Task: estimate the HSE06 result for the (100) CsCu$_{2}$Cl$_{2}$I surface (P2$_{1}$/m) (thickness t = 14.1 Å).
Answer: theoretical band gap 3.49 eV

Task: estimate the LDA result for BaAu$_{2}$GaGe (P4/nmm).
Answer: theoretical band gap 0.00 eV

In experiments on PbSnS2 (Pnma), the optical gap is 1.05 eV.
Q: What does HISS give for PbSnS$_{2}$ (P2$_{1}$/c)?
A: The theoretical band gap is 1.71 eV.

Q: What does HSE06 give for the (110) YScRhPt surface (P4mm) (thickness t = 9.4 Å)?
A: The theoretical band gap is 0.00 eV.

Q: What does HSE06 give for the (11-20) surface of SrCaPtAl (R3m) (8.6 Å film)?
A: The theoretical band gap is 0.00 eV.

Task: estimate the HSE06 result for Cr$_{3}$Rh$_{4}$ (C2/m).
Answer: theoretical band gap 0.00 eV

In the lab, Cu3AsS4 (Pmn21) shows a band gap of 1.24 eV.
Q: What does HSEsol give for Cu$_{3}$AsS$_{4}$ (Fmm2)?
A: The theoretical band gap is 0.74 eV.

Task: estimate the WC result for the (10-10) Sr$_{2}$Mg$_{6}$Zn$_{3}$ surface (P-62m) (thickness t = 14.7 Å).
Answer: theoretical band gap 0.00 eV

Task: estimate the HSE06 result for the (110) surface of YbCeSe3 (Cmcm) (3.8 Å film).
Answer: theoretical band gap 0.82 eV

Q: What does PBEsol give for Hf$_{2}$ZrSe$_{4}$ (P1)?
A: The theoretical band gap is 0.00 eV.

Task: estimate the r²SCAN+SOC result for a 2D sheet of TaMoTe$_{4}$ (Pmn2$_{1}$) (2 layers thick).
Answer: theoretical band gap 0.00 eV

Q: What does HSE06 give for Zr$_{3}$Nb$_{3}$Sn$_{2}$Pb (P-62m)?
A: The theoretical band gap is 0.00 eV.

Task: estimate the LDA result for the (11-20) PtNi$_{3}$Cu$_{2}$Al$_{4}$ surface (P3m1) (thickness t = 4.0 Å).
Answer: theoretical band gap 0.00 eV

Q: What does r²SCAN give for the (110) Ru$_{2}$CoNi$_{2}$Al$_{5}$ surface (P4/mmm) (thickness t = 6.2 Å)?
A: The theoretical band gap is 0.00 eV.

Q: What does r²SCAN give for Ca$_{6}$Zn$_{5}$Sn (Immm)?
A: The theoretical band gap is 0.00 eV.

Q: What does HISS give for Mn$_{2}$Pt$_{10}$AsP (I4/mmm)?
A: The theoretical band gap is 0.00 eV.